When LuRh₃B₂ [P6/mmm] is calculated with r²SCAN, the net magnetic moment is 0.00 μB per atom.

We ran HSE on Cu₂ZnSnSe₂S₂ [C2] and found that its computed band gap is 0.88 eV.

When TaV3Te8 [P-6m2] is calculated with r2SCAN+rVV10 (remark: the magnetic order is undecided), the net magnetic moment is 0.15 μB per atom.

We ran r²SCAN on the (-211) facet of La₇LuAg₈O₁₆ [P-1] and found that its ionization potential is 4.86 eV.

We ran HSE on TaNbO₄ [P2₁/c] and found that its computed band gap is 0.83 eV.

We ran r2SCAN+rVV10 on the (10-2) surface of RbCuTe3 [P21/c] and found that its surface energy is 0.25 J/m².

We ran GGA-PBEsol on TiNb₂C₂ [C2/c] and found that its net magnetic moment is 0.00 μB per atom.

When Sr₂ZnTeO₆ [P2₁/c] is calculated with HSE, the computed least direct gap is 3.64 eV, the density is 6.12 g/cm³ and the energy above competing phases is 23 meV/atom. When Sr2ZnTeO6 (C2/m) is measured, the band gap is 4.14 eV (powder, 298 K, diffuse reflectance).

When ErBi₁₅Nb₁₆O₆₄ [P1] is calculated with r²SCAN, the volume is 13.7 Å³ per atom.

We ran RPBE on the (10-14) facet of La₂SnAs [R-3m] and found that its adsorption energy of H by RPBE is -0.23 eV.

When InMo₃S₃ [P6₃/m] is calculated with r2SCAN+rVV10, the elongation of the equilibrium shape is 4.62, the flatness of the equilibrium shape is 1, the mean surface energy of the equilibrium shape is 0.40 J/m², the formation energy of a 5 nm particle is -0.522 eV per atom and the sphericity of the equilibrium shape is 0.73.

We ran r²SCAN on the (01-12) facet of LaAuO₂ [R-3m] and found that its adsorption energy of H2O on a metal or metalloid ion is -0.79 eV, its adsorption energy of NH3 on a metal or metalloid ion is -0.74 eV and its adsorption energy of H2O on a metal or metalloid ion less that of NH3 is -0.05 eV.

We ran r2SCAN+U on the (100) facet of high-temperature clinopyroxene LiCrSi₂O₆ and found that its surface energy is 1.36 J/m².

We ran HSE on wurtzite MgTe [P6₃mc] and found that its computed band gap is 3.30 eV. Experimentally, it has a band gap of 3.49 eV (β, wurtzite, direct).

When Bi₂Al₄O₉ [Pbam] is calculated with derived from a search for surface states (r2SCAN) (remark: may differ on a face or cut of like energy), the share of the crystal's semilocal gap that the face keeps is 100 %.

When Cu₃BeSe₄ [I-42m] is calculated with r²SCAN, the density is 5.52 g/cm³, the energy above competing phases is 39 meV/atom, the cohesive energy is 3.55 eV/atom and the states at Fermi level is 0.53 per eV per atom.

We ran r²SCAN on Mg₂RhSi₂ [C2/m] and found that its volume is 16.7 Å³ per atom.

When the (011) facet of Rh₃B [Cmcm] is calculated with r²SCAN, the surface energy is 2.24 J/m².

When ScTi₄N₆ [C2/m] is calculated with r²SCAN, the net magnetic moment is 0.00 μB per atom.

We ran r²SCAN on SmTiNi [P4/nmm] and found that its density is 7.22 g/cm³, its energy above competing phases is -32 meV/atom and its states at Fermi level is 0.80 per eV per atom.

When GdSeI [Pmmn] is calculated with r2SCAN+rVV10, the shear modulus is 14 GPa and the Young's modulus is 34 GPa.

We ran HSE on Ba₇PbGa₃₂O₅₆ [C2] and found that its computed band gap with spin-orbit coupling is 4.25 eV.

We ran HSE06+D3 on Ga₄BiAs₃ [P-43m] and found that its net magnetic moment is 0.00 μB per atom.

When MgSi₂B₂O₈ [P-1] is calculated with r2SCAN+rVV10, the formation energy is -2.72 eV per atom.

When BaZnO₂ [Cmcm] is calculated with r²SCAN, the bulk modulus is 101 GPa.

We ran r²SCAN on rocksalt YSb and found that its volume is 29.9 Å³ per atom. Experimentally, it has a volume of 29.28 Å³/atom (diffraction).

When TiVN [P4/nmm] is calculated with r2SCAN, at 300 K with vibrations, the volume at 300 K with vibrations by r2SCAN is 11.08 Å³ per atom.

We ran G0W0 from r2SCAN, before the exciton on monoclinic Li₂CO₃ and found that its computed band gap by G0W0, before the exciton is 9.59 eV.

We ran r²SCAN on Ca3Ga2O6 [Pmc21] and found that its formation energy is -2.66 eV per atom.

When Mn₂Pd₃ [C2/m] is calculated with r²SCAN, the net magnetic moment is 0.00 μB per atom.

When the (010) surface of Ge4S9 [Pca21] is calculated with r2SCAN+rVV10, the surface energy is 0.46 J/m².

We ran r²SCAN on the (010) surface of Sc5Sn [Cmmm] (remark: on the Sc side of (010), next to Sc) and found that its barrier to splitting adsorbed N2 in r2SCAN is 0.37 eV and its energy of N2's fragments side by side in r2SCAN is -7.05 eV.